First-principles data

According to DFT (r2SCAN), Na2Ga2ThSi3O12 (#142) has an enthalpy of formation of -2.78 eV/atom. At the r²SCAN+D4 level, TaSeS2 (P21/m) shows an enthalpy of formation of -0.80 eV/atom. According to hybrid DFT (HSE06), Zn3Sb4O6F6 (#217) has an enthalpy of formation of -1.86 eV/atom. At the r²SCANh level, Sr16Ca7AlVW7O48 (#1) shows an enthalpy of formation of -3.04 eV/atom. At the r²SCAN+rVV10 level, NH4Mo7S14·3NH3 (#143) shows an enthalpy of formation of -0.69 eV/atom. According to DFT (r2SCAN), ErGa (#63) has an enthalpy of formation of -0.74 eV/atom. According to DFT (r2SCAN), Pr11Bi2V6O28(AsO4)5 (#5) has an enthalpy of formation of -2.76 eV/atom. According to DFT (r2SCAN), AgInSiS4 (#82) has an enthalpy of formation of -0.66 eV/atom. According to r²SCAN+rVV10, Ga2SnBi2 (#139) has an enthalpy of formation of 0.18 eV/atom. According to r²SCAN+U, CrVO3 (#155) has an enthalpy of formation of -2.43 eV/atom. At the DFT (r2SCAN) level, RaMg2Sb2 (P-3m1) shows an enthalpy of formation of -0.91 eV/atom. According to r²SCAN+rVV10, Be2Au4O5(OH)3F3 (P21/m) has an enthalpy of formation of -1.22 eV/atom. At the r²SCAN+U level, Sr2Cu(AsO4)2 (#12) shows an enthalpy of formation of -2.13 eV/atom. According to r²SCAN+rVV10, alpha-lanthanum sulfide has an enthalpy of formation of -2.53 eV/atom. Experimentally, it has a formation enthalpy of -2.454 eV per atom. At the hybrid DFT (HSE06) level, Mg4Zn2Ni3O9 (#225) shows an enthalpy of formation of -2.06 eV/atom. At the r²SCAN0 level, TlAg7Bi8F32 (#123) shows an enthalpy of formation of -2.17 eV/atom. According to r²SCAN+U, Ba2YFeO5 (#14) has an enthalpy of formation of -2.95 eV/atom. At the r²SCAN+rVV10 level, Tb7As3Se6 (#162) shows an enthalpy of formation of -2.05 eV/atom. At the DFT (r2SCAN) level, LiAgMg3Ge2S8 (#81) shows an enthalpy of formation of -0.99 eV/atom. At the r²SCAN+rVV10 level, RhAsSe (#4) shows an enthalpy of formation of -0.67 eV/atom. At the hybrid DFT (HSE06) level, LiZn2GaO4 (#82) shows an enthalpy of formation of -1.81 eV/atom. According to r²SCAN+U, CsTlW2O8 (#147) has an enthalpy of formation of -1.94 eV/atom. According to r²SCANh, Li3In17N18 (#8) has an enthalpy of formation of -0.13 eV/atom. According to r²SCAN+rVV10, Li3TaSe4 (#121) has an enthalpy of formation of -1.14 eV/atom.